First-principles data

crystal  symmetry  functional  remark  result  observed
hexagonal LaPdSn intermetallic  P-62m  DFT (r2SCAN)  -  density 8.38 g/cm³; cohesive energy 4.75 eV/atom; states at Fermi level 0.244 per eV per atom  -
tetragonal potassium lithium beryllium fluoride (KLiBe$_2$F$_6$)  P4$_2$/nnm  r²SCAN+rVV10  without LO-TO splitting  top optical phonon 988 cm-1  -
hexagonal LiNiAl$_2$ intermetallic  P6$_3$/mmc  DFT (r2SCAN)  -  energy of formation -0.4 eV/atom  -
monoclinic NbS$_2$Br$_2$  C2/m  r²SCAN+rVV10, averaged at 300 K  -  mean hole mass 2.87 mₑ  -
AlTaO4  P-421m  hybrid DFT (HSE06)  -  computed band gap 4.4 eV  -
hexagonal zirconium rhodium hydride (Zr$_5$Rh$_3$H)  P6$_3$/mcm  DFT (r2SCAN)  -  density 8.22 g/cm³; energy above competing phases 55 meV/atom; cohesive energy 5.87 eV/atom; states at Fermi level 0.72 per eV per atom  -
rhombohedral Sr$_2$TiO$_3$(TeO$_3$)  R3  DFT (r2SCAN)  -  net moment 0.0 μB/atom  -
trigonal barium antimonate  P-31m  an independent-particle absorption spectrum (r²SCAN, shifted to HSE06's gap)  by direct transitions alone, 0.53 eV above the indirect gap  photon energy at which absorption reaches 1 per μm 5.36 eV  -
trigonal yttrium oxycyanamide  P-3m1  r²SCAN+D4  -  density 4.29 g/cm³; energy above competing phases -66 meV/atom  -
rock-salt NaF  Fm-3m  DFT (r2SCAN)  -  electronic permittivity 1.82  electronic permittivity = 1.74
AgSeF5  P4  DFT (r2SCAN)  -  density-of-states mass of the electrons 2.04 mₑ; electron mass in the lightest direction 0.50 mₑ; electron mass in the heaviest direction 4.08 mₑ; electrons' distance to the next band at their edge 1.83 eV; density-of-states mass of the holes in r2SCAN 2.47 mₑ; hole mass in the lightest direction 0.82 mₑ  -
triclinic RbAu(IO$_3$)$_4$  P1  hybrid DFT (HSE06)  -  computed least direct gap 3.59 eV  RbAu(IO3)4 (C2): band gap = 2.5 eV
hexagonal potassium disulfide  P-62m  r²SCAN, of the electrons alone, at long wavelengths  -  birefringence 0.226; refractive index 1.734  -
monoclinic barium lead tungsten oxide (Ba$_2$PbWO$_6$)  C2/m  hybrid DFT (HSE06)  -  computed band gap 3.0 eV  -
tetragonal magnesium mercury zinc sulfide (MgHg$_2$ZnS$_4$)  P-4m2  DFT (r2SCAN)  -  density 5.49 g/cm³; energy above competing phases 38 meV/atom; cohesive energy 2.74 eV/atom  -
trigonal cesium scandium indium iodide (Cs$_2$ScInI$_6$)  P-3m1  r²SCAN+rVV10  -  volume 48 Å³/atom  -